Formula; Symmetry; Functional; Formation energy [eV per atom]; experiment
Cu3Au-type Rh3Hf; -; r²SCAN; -0.80; -
orthorhombic perovskite FeSmO3; -; r²SCAN+rVV10; -2.85; formation enthalpy = -1355 kJ/mol (298.15 K, solid-state electrochemical cells and DSC)
rhombohedral SnBaO3; No. 148; r²SCAN; -2.35; -
Pb; Fm-3m; r²SCAN; 0.00; -